Computed values

Formula  Symmetry  System  Theory  Remark  Result  measured
LuSc3Ga2Al2O12  R3, No. 146  -1.2% uniaxial strain along [0001]  revTPSS  -  computed energy band gap 4.48 eV  -
Pb5S4Se  I-4m2  -  optB86b-vdW+U  -  computed energy band gap 0.54 eV  -
Hf3Si3C4Ge2  P3m1, No. 156  -  rev-vdW-DF2  -  computed energy band gap 0.00 eV  -
ordered In0.375Ga0.625Se  -  2D sheet, +2% biaxial strain in its plane  r2SCAN+D3(BJ)  -  electron effective mass 0.17 mₑ  -
ordered Mg0.5Cd0.5Te  P3m1, No. 156  -1.5% uniaxial strain along [11-20]  PET-MAD-S 1.6 (machine-learned potential)  -  V/N 34.3 Å^3/atom  -
In5AlSb6  P3m1, No. 156  -  DFT (r2SCAN)  -  formation energy from the elements -0.24 eV per atom  -
Ti3VWC5  R3m, No. 160  -  GFN1-xTB (tight binding)  -  GH 143.7 GPa; Hill-averaged Young's modulus 366.9 GPa; C11 482.3 GPa; C12 198.4 GPa; C13 178.5 GPa; C33 399.5 GPa  -
SrHgPBr  Pmm2  -2% uniaxial strain along [001]  DFT (PBE)  -  computed min. direct gap 0.957 eV  -
BaGa2H2  P-3m1, No. 164  +3% uniaxial strain along [0001]  r2SCAN+rVV10  -  computed energy band gap 0.00 eV  -
P  -  2D sheet  DFT (r2SCAN)  -  IP 5.21 eV  -
InAlO3  R-3c, No. 167  -  MACE-MPA-0+D3(BJ) (machine-learned potential)  -  GH 56.23 GPa; Hill-averaged Young's modulus 153.4 GPa; C11 304.0 GPa; C12 246.0 GPa; C13 89.63 GPa; C33 282.6 GPa  -
ordered Mg0.25Cd0.125Zn0.625O  Cm, No. 8  -  DFT (PBEsol)  -  reciprocal of the direction-averaged inverse hole effective mass 0.689 mₑ  -
WTiO4  Cmmm, No. 65  +1.5% shear strain between [010] and [100]  PET-OMat-S (machine-learned potential)  doubtful: it relaxed to a cell whose proportions differ from the given one's by over 8%  E_strain 0.313 meV/atom; shear component of the stress tensor 0.590 GPa  -
AlAs  -  +6.75% shear strain between [110] and [001]  GW (G₀W₀@PBE)  -  computed energy band gap 1.64 eV  unstrained AlAs (cubic, F-43m): band gap = 2.16 eV (indirect)
Zn2FeSi  Fm-3m, No. 225  -  DFT (PBE)  not the ground state  net magnetization 0.50 μB per atom  -
ordered Mg0.5Zn0.5Se  P3m1, No. 156  -0.8% biaxial strain in the (0001) plane  DFT (PBEsol)  without LO-TO splitting  maximum zone-center phonon frequency (no LO-TO splitting) 295 cm-1  -
Cr3Fe3GaBi  Pm, No. 6  -3% uniaxial strain along [100]  DFT (PBEsol)  doubtful  V/N 13.1 Å^3/atom  -
AlCl3  C2/m, No. 12  +1% uniaxial strain along [010]  PBE0  -  computed min. direct gap 7.402 eV  -
SiSe2  C2, No. 5  +2% biaxial strain in the (001) plane  PET-OMAD-S (machine-learned potential)  -  V/N 31.5 Å^3/atom  unstrained SiSe2 (Ibam): volume = 28.28 Å³/atom (diffraction)
La6ZnSiC2  P4/mmm  -  revPBE  -  DOS near EF (about ±0.2 eV) 0.962 states/eV per atom  -
Li2CaSiO4  P-3m1, No. 164  -  DFT (LDA)  -  formation energy from the elements -2.55 eV per atom  -
kesterite Cu2ZnSnS4  -  -0.8% uniaxial strain along [001]  DFT (PBE)  -  cell length a 5.486 Å; unit-cell parameter c 10.85 Å; D_calc 4.469 g/cm^3; average distance from each atom to its closest neighbor 2.343 Å; shortest Zn nearest-neighbour distance 2.366 Å; distance from zinc to the furthest atom in its first coordination sphere 2.366 Å  unstrained Cu2ZnSnS4 (I-4): a = 5.455, c = 10.85 Å; unstrained Cu2ZnSnS4 (kesterite, I-4): density = 4.56 g/cm³
Cs2ZrBrI5  I4mm  -  DFT (PBE)  -  computed energy band gap 1.82 eV  -
K2MnNiF6  R3m  -  PBE+U  -  maximum atom-resolved spin moment 4.650 μB  -
Ta2NS  Amm2, No. 38  -  DFT (PBEsol)  -  formation energy from the elements -0.69 eV per atom  -
CeScSi-type GdTiGe  -  -3% biaxial strain in the (001) plane, other dimensions held  DFT (PBEsol)  -  DOS near EF (about ±0.2 eV) 0.995 states/eV per atom; spin polarisation in the vicinity of the Fermi level -11.26 %; maximum atom-resolved spin moment 7.031 μB; E_strain 25.34 meV/atom; mean in-plane stress (negative in compression) -6.608 GPa  -
PdPtPI  P3m1  -  SevenNet-0 (machine-learned potential)  without LO-TO splitting  maximum zone-center phonon frequency (no LO-TO splitting) 252 cm-1  -
ordered Sn0.5Si0.5  Pmma, No. 51  -2% biaxial strain in the (010) plane  MACE-MPA-0 (machine-learned potential)  -  E_strain 5.384 meV/atom; mean in-plane stress (negative in compression) -1.646 GPa  -
B2AsSb  P-4m2, No. 115  +2% biaxial strain in the (001) plane  DFT (LDA)  -  computed min. direct gap 0.674 eV  -
Sr2ZrPbO6  P4/mmm, No. 123  -  DFT (PBE)  -  minimum optical phonon frequency ω_min at the Γ point (imaginary modes negative) -172.1 cm-1; average high-frequency dielectric constant 4.977; directionally averaged long-wavelength refractive index 2.231  -
TaAs  Fm-3m, No. 225  -  DFT (r2SCAN)  -  DOS near EF (about ±0.2 eV) 0.766 states/eV per atom; average band velocity magnitude at EF 6.500 10⁵ m/s; relative energy E_rel (reference: I41md structure) 594.0 meV/atom  -
Ga4P3As  Amm2  -  r2SCAN+D4  -  formation energy from the elements -0.50 eV per atom  -